We ran r²SCAN on the (110) surface of PrRhGe3 (I4mm) and found that its surface energy is 1.1 J m-2.
When Hg1 Pd1 Ti6 (#200) is calculated with the RPA on formation and cohesion (on r2SCAN's orbitals), the RPA atomization energy per atom is 4.15 eV/atom.
We ran r²SCAN on Ga2 N2 Ti3 V1 (#156) and found that its crystal density is 5.97 g/cm^3, its E_hull (compound itself excluded from the hull) is 24 meV/atom, its cohesion energy is 5.46 eV/atom and its density of states at the Fermi energy is 0.38 per eV per atom.
When Ba1 O3 Sb1 (#225) is calculated with r²SCAN, the average volume per atom is 15 Å³ per atom.
We ran r²SCAN on LaPt3Si (P4mm) and found that its crystal density is 13.33 g/cm^3, its E_hull (compound itself excluded from the hull) is -51 meV/atom, its cohesion energy is 6.30 eV/atom and its density of states at the Fermi energy is 0.62 per eV per atom.
We ran r2SCAN+U on Pb2MnReO6 (I4mm) and found that its average volume per atom is 14 Å³ per atom.
We ran GLLB-SC on BaZnOS (barium zinc oxysulfide) (#63) and found that its theoretical GLLB-SC band gap is 4.22 eV. In the lab, it shows a band gap of 3.9 eV (powder, diffuse reflectance).
When B4 Co4 Y1 (#137) is calculated with r²SCAN, the crystal density is 7.07 g/cm^3, the E_hull (compound itself excluded from the hull) is 17 meV/atom and the density of states at the Fermi energy is 0.38 per eV per atom.
We ran r2SCAN+DMFT at 600 K with a fixed double counting, paramagnetic on Al4 Nd1 Ni1 (#63) (remark: 4f levels left out; 4f moments left out) and found that its DMFT gap in the paramagnetic phase is 0.0 eV, its mass renormalisation factor within DMFT is 1.00, its γ_DMFT per f.u. is 4.0 mJ/(mol K²), its maximum DMFT instantaneous local moment √⟨m_z²⟩ is 0.91 Bohr magnetons and its largest long-lived local moment of the paramagnet along a single axis from dynamical mean-field theory is 0.00 Bohr magnetons.
When Cs2HgSnSe4 (I-42m) is calculated with r²SCAN, the shear modulus of elasticity is 10 GPa and the E is 26 GPa.
When FeCoB2 (Pmc21) is calculated with r²SCAN, the energy difference ΔE = E(AFM) − E(FM) with both states in the same structure is -8.1 meV per magnetic atom, the Δ(E_AFM − EFM) per +1% volumetric strain is -2.44 meV per magnetic atom, the moment magnitude with parallel spin alignment relative to that with antiparallel alignment is 0.91 and the volume expansion with ferromagnetically aligned spins relative to antiferromagnetically aligned spins is -0.45 %.
When Ti3GeN (Cmcm) is calculated with PBEsol+DMFT at 600 K, paramagnetic, the mass renormalisation factor within DMFT is 1.18, the γ_DMFT per f.u. is 7.1 mJ/(mol K²), the instantaneous local moment from dynamical mean-field theory is 1.586 Bohr magnetons, the long-time local moment from DMFT is 0.08 Bohr magnetons and the DMFT gap in the paramagnetic phase is 0.0 eV.